Computed values

When Zr2Se in #63 is calculated with HSEsol, the volume is 21.1 Å³ per atom. In experiments on Zr2Se (Pnnm), the volume is 19.91 Å³/atom (diffraction).
When NiPt3Al in #8 is calculated with r²SCAN, the volume is 14.0 Å³ per atom.
When Y2ScAlO6 in R-3 is calculated with r²SCAN, the volume is 11.3 Å³ per atom.
We ran SevenNet-l3i5 (machine-learned potential) on TaIrPtZn in I-4m2 and found that its volume is 15.4 Å³ per atom.
When RbCsAg4P2 in #119 is calculated with PET-OMat-S (machine-learned potential), the volume is 33.7 Å³ per atom.
We ran CHGNet 0.3.0 (machine-learned potential) on La3LuO6 in #156 (at 5 GPa) and found that its volume is 15.1 Å³ per atom.
When PdNi2InSb in #156 (at 7.5 GPa) is calculated with r2SCAN+rVV10, the volume is 15.4 Å³ per atom.
When B2NP in #115 (at 2 GPa) is calculated with GFN1-xTB (tight binding), the volume is 8.8 Å³ per atom.
We ran PET-OMAD-S (machine-learned potential) on Sn4CdSe5 in #87 and found that its volume is 25.5 Å³ per atom.
We ran r2SCAN-L on full-Heusler VRu2Si (remark: not the ground state) and found that its volume is 13.0 Å³ per atom.
When ZrSc2Fe3Pt6 in #12 is calculated with PBEsol, the volume is 14.9 Å³ per atom.
When Zn2Al in #164 is calculated with rSCAN, the volume is 15.0 Å³ per atom.
We ran OFR2 on Si5C in #119 (+0.75% biaxial strain in the (001) plane) and found that its volume is 16.6 Å³ per atom.
When Zr3Ti2NbN6 in #156 is calculated with PBEsol, the volume is 10.7 Å³ per atom.
We ran PBEsol on CsLiTeBr4Cl2 in C2 and found that its volume is 35.8 Å³ per atom.
We ran r²SCAN on Sr2PtH4 in #139 and found that its volume is 14.7 Å³ per atom.
When Cu2CdGeS3Se in #8 is calculated with HSE06, the volume is 20.9 Å³ per atom.
We ran PBEsol on Pb2ZnSSe2 in #164 and found that its volume is 23.9 Å³ per atom.
We ran PBEsol on Mg3Hf3Ir3In2Ga in #44 and found that its volume is 17.0 Å³ per atom.
We ran rVV10 on TlCl2Br in #8 (at 1.5 GPa) and found that its volume is 27.8 Å³ per atom.
We ran r2SCAN+D3(BJ) on ordered Ge0.5Si0.5C in #187 (-1% uniaxial strain along [11-20]) and found that its volume is 14.9 Å³ per atom.
We ran SCAN+rVV10 on Zn2SnSeS3 in #8 and found that its volume is 22.8 Å³ per atom.
When Ta2W2MoN5 in P3m1 (+0.8% uniaxial strain along [0001]) is calculated with MS-PBEl, the volume is 10.5 Å³ per atom.
We ran HSE06 on MnAlSn in #62 and found that its volume is 15.1 Å³ per atom.